Calculated properties

monoclinic Hg2Pb4Se3Te3 (Cm), at 1.5 GPa by PBEsol → lattice parameter a 14.08 angstrom, b-axis length 4.344 angstrom, lattice constant c 12.12 angstrom, crystal density 9.127 g/cm3, average distance from each atom to its closest neighbor 2.955 angstrom, Hg-site bond length averaged over the 6 nearest neighbours 2.938 angstrom
orthorhombic AuCa2Pt (Amm2), -1.2% uniaxial strain along [100] by r²SCAN → lattice parameter a 4.423 angstrom, b-axis length 3.977 angstrom, lattice constant c 10.84 angstrom, crystal density 8.227 g/cm3, average distance from each atom to its closest neighbor 2.916 angstrom, d_min(Ca–first shell) 3.016 angstrom
tetragonal Cr2Si2Sm (I4/mmm) by PBEsol → lattice parameter a 3.794 angstrom, lattice constant c 10.89 angstrom, crystal density 6.580 g/cm3, average distance from each atom to its closest neighbor 2.509 angstrom
Ti4Ru2Fe4Ir2Zn3Ga (Fmm2), at 2 GPa by r²SCAN (remark: doubtful) → lattice parameter a 8.429 angstrom, b-axis length 8.510 angstrom, lattice constant c 12.03 angstrom, crystal density 9.752 g/cm3, average distance from each atom to its closest neighbor 2.568 angstrom, d_min(Fe–first shell) 2.524 angstrom
orthorhombic CoPd (Pmma), +3% biaxial strain in the (001) plane by PBEsol → lattice parameter a 4.349 angstrom, b-axis length 2.716 angstrom, lattice constant c 4.437 angstrom, crystal density 10.48 g/cm3, average distance from each atom to its closest neighbor 2.552 angstrom, d_min(Co–first shell) 2.552 angstrom
trigonal CaCo2MgSi2 (P-3m1), at 9 GPa by r²SCAN → lattice parameter a 3.948 angstrom, lattice constant c 6.562 angstrom, crystal density 4.469 g/cm3, average distance from each atom to its closest neighbor 2.441 angstrom, d_min(Mg–first shell) 2.461 angstrom, maximum distance from Mg to its first-shell neighbors 2.662 angstrom
YFeB (P4/nmm), at 4 GPa by PBEsol → lattice parameter a 3.470 angstrom, lattice constant c 7.346 angstrom, crystal density 5.840 g/cm3, average distance from each atom to its closest neighbor 2.264 angstrom, d_min(B–first shell) 2.020 angstrom, maximum distance from B to its first-shell neighbors 2.020 angstrom
hexagonal ordered Ta0.5Nb0.5B2 (P6/mmm) by r²SCAN → lattice parameter a 3.093 angstrom, lattice constant c 6.643 angstrom, crystal density 9.566 g/cm3, average distance from each atom to its closest neighbor 2.003 angstrom
monoclinic C2Ge2Si3Sn (Cm) by r²SCAN → lattice parameter a 11.30 angstrom, b-axis length 3.173 angstrom, lattice constant c 7.245 angstrom, crystal density 4.810 g/cm3, average distance from each atom to its closest neighbor 2.077 angstrom, lattice angle β of the conventional cell 98.29 deg
tetragonal Br2Cl4CsRbRu (I-4m2) by PBEsol → lattice parameter a 7.259 angstrom, lattice constant c 9.890 angstrom, crystal density 3.957 g/cm3, average distance from each atom to its closest neighbor 2.634 angstrom
trigonal Al3Ga5Se5Te3 (P3m1), at 1 GPa by HSE06+D3 → lattice parameter a 3.850 angstrom, lattice constant c 32.64 angstrom, crystal density 4.784 g/cm3, average distance from each atom to its closest neighbor 2.490 angstrom, d_min(Te–first shell) 2.600 angstrom, maximum distance from Te to its first-shell neighbors 2.602 angstrom
La2NiO4 (Cmce), at 10 GPa by PBEsol → lattice parameter a 5.222 angstrom, b-axis length 12.57 angstrom, lattice constant c 5.222 angstrom, crystal density 7.760 g/cm3, average distance from each atom to its closest neighbor 2.095 angstrom, d_min(O–first shell) 1.846 angstrom [experiment: La2NiO4 (Cmce): a = 5.45, b = 12.512, c = 5.527 Å (diffraction, on the paper's own axes); La2NiO4 (Fmmm) at ambient pressure: density 7.02 g/cm³ (powder, 298 K, from literature cell parameters, X-ray density)]
triclinic C18H18Br2N2O2 (P-1), at 1 GPa by r²SCAN+D3(BJ) → lattice parameter a 4.924 angstrom, lattice constant c 10.22 angstrom, crystal density 1.911 g/cm3, average distance from each atom to its closest neighbor 1.160 angstrom, d_min(Br–first shell) 1.901 angstrom, maximum distance from Br to its first-shell neighbors 1.901 angstrom [experiment: C18H18Br2N2O2 (P-1): a = 4.946, b = 8.66, c = 10.729 Å (single crystal, 296 K, single-crystal X-ray diffraction, on the paper's own axes)]
tetragonal IrMnPt6 (I4/mmm), +1.2% biaxial strain in the (001) plane by r²SCAN → lattice parameter a 5.607 angstrom, lattice constant c 7.708 angstrom, crystal density 19.43 g/cm3, average distance from each atom to its closest neighbor 2.764 angstrom, d_min(Pt–first shell) 2.764 angstrom, maximum distance from Pt to its first-shell neighbors 2.803 angstrom
PdNi3B2 (Fmm2), +2% uniaxial strain along [100] by r²SCAN → lattice parameter a 4.479 angstrom, b-axis length 7.185 angstrom, lattice constant c 7.070 angstrom, crystal density 8.879 g/cm3, average distance from each atom to its closest neighbor 2.143 angstrom, d_min(Ni–first shell) 2.121 angstrom
orthorhombic CClF3 (chlorotrifluoromethane) (Cmc21), at 3 GPa by r²SCAN+D3(BJ) (remark: doubtful) → lattice parameter a 6.610 angstrom
Hg3Zn2S5 (R3m) by HSE06 → lattice parameter a 4.035 angstrom, lattice constant c 50.05 angstrom, crystal density 6.303 g/cm3, average distance from each atom to its closest neighbor 2.445 angstrom, d_min(S–first shell) 2.336 angstrom, maximum distance from S to its first-shell neighbors 2.541 angstrom
monoclinic TaTi2W6 (C2/m) by r²SCAN → lattice parameter a 13.11 angstrom, b-axis length 4.471 angstrom, lattice constant c 5.281 angstrom, crystal density 15.83 g/cm3, average distance from each atom to its closest neighbor 2.723 angstrom, lattice angle β of the conventional cell 110.8 deg
monoclinic As3BGa4Sb2 (Cm) by r²SCAN → lattice parameter a 13.33 angstrom, b-axis length 4.006 angstrom, lattice constant c 9.827 angstrom, crystal density 5.490 g/cm3, average distance from each atom to its closest neighbor 2.355 angstrom, lattice angle β of the conventional cell 119.1 deg
trigonal Pt2S3Se3Sn (P3m1), -0.8% biaxial strain in the (0001) plane by HSE06+D3 → lattice parameter a 3.615 angstrom, lattice constant c 16.92 angstrom, crystal density 7.303 g/cm3, average distance from each atom to its closest neighbor 2.487 angstrom, d_min(Sn–first shell) 2.645 angstrom, maximum distance from Sn to its first-shell neighbors 2.649 angstrom
rhombohedral Lu3O6Sc (R-3) by r²SCAN → lattice parameter a 9.298 angstrom, lattice constant c 10.81 angstrom, crystal density 8.195 g/cm3, average distance from each atom to its closest neighbor 2.133 angstrom
tetragonal NbF4 (niobium tetrafluoride) (I4/mmm), +3% biaxial strain in the (001) plane by r²SCAN+D3(BJ) → lattice parameter a 4.197 angstrom, lattice constant c 7.888 angstrom, crystal density 4.037 g/cm3, average distance from each atom to its closest neighbor 1.960 angstrom, d_min(Nb–first shell) 1.867 angstrom, maximum distance from Nb to its first-shell neighbors 2.098 angstrom [experiment: unstrained NbF4 (I4/mmm): density 4.01 g/cm³ (powder, directly observed density); unstrained NbF4 (tetragonal, I4/mmm): a = 4.082, c = 8.161 Å]
Sr2Zn2As3 (C2/m) by r²SCAN → lattice parameter a 16.28 angstrom, b-axis length 4.284 angstrom, lattice constant c 11.97 angstrom, crystal density 5.241 g/cm3, average distance from each atom to its closest neighbor 2.699 angstrom, lattice angle β of the conventional cell 126.3 deg [experiment: a = 16.212, b = 4.275, c = 11.955 Å (on the paper's own axes)]
triclinic C10H12O8 (P-1), at 1 GPa by HSE06+D3 → lattice parameter a 4.823 angstrom, b-axis length 7.071 angstrom, lattice constant c 8.470 angstrom, crystal density 1.603 g/cm3, average distance from each atom to its closest neighbor 1.166 angstrom, d_min(C–first shell) 1.082 angstrom
hexagonal B2Co3Ho (P6/mmm) by PBEsol → lattice parameter a 4.938 angstrom, lattice constant c 2.959 angstrom, crystal density 9.653 g/cm3, average distance from each atom to its closest neighbor 2.187 angstrom [experiment: a = 5.026 Å (298 K)]
triclinic AlS2 (P-1) by r²SCAN+D3(BJ) → lattice parameter a 3.657 angstrom, b-axis length 5.161 angstrom, lattice constant c 7.337 angstrom, crystal density 2.270 g/cm3, average distance from each atom to its closest neighbor 2.197 angstrom
monoclinic AgAuMo16 (C2/m), +1.6% uniaxial strain along [100] by r²SCAN → lattice parameter a 10.18 angstrom, b-axis length 9.417 angstrom, lattice constant c 6.323 angstrom, crystal density 10.64 g/cm3, average distance from each atom to its closest neighbor 2.667 angstrom, d_min(Ag–first shell) 2.822 angstrom
tetragonal ordered Ge0.875Si0.125 (P-4m2) by r²SCAN → lattice parameter a 3.994 angstrom, lattice constant c 11.25 angstrom, crystal density 4.963 g/cm3, average distance from each atom to its closest neighbor 2.437 angstrom
hexagonal BaCF2MnO3 (P63/m), no spin by r²SCAN → lattice parameter a 4.796 angstrom, crystal density 4.891 g/cm3, average distance from each atom to its closest neighbor 1.740 angstrom [experiment: BaCF2MnO3 (P63/m): a = 4.912, c = 9.919 Å (diffraction)]
tetragonal AgGa5In (P4/mmm), -1.2% biaxial strain in the (110) plane by r²SCAN → lattice parameter a 4.099 angstrom, lattice constant c 8.208 angstrom, crystal density 6.883 g/cm3, average distance from each atom to its closest neighbor 2.863 angstrom, d_min(Ag–first shell) 2.852 angstrom, maximum distance from Ag to its first-shell neighbors 2.944 angstrom
triclinic Se6SnTe2Zr3 (P1), at 2 GPa by r²SCAN+D3(BJ) → lattice parameter a 6.641 angstrom, b-axis length 7.659 angstrom, lattice constant c 7.611 angstrom, crystal density 5.886 g/cm3, average distance from each atom to its closest neighbor 2.684 angstrom, d_min(Se–first shell) 2.611 angstrom
monoclinic NiSe6Ta2 (C2/m), at 1.5 GPa by r²SCAN+rVV10 → lattice parameter a 12.30 angstrom, b-axis length 3.374 angstrom, lattice constant c 10.24 angstrom, crystal density 7.851 g/cm3, average distance from each atom to its closest neighbor 2.440 angstrom, d_min(Ni–first shell) 2.304 angstrom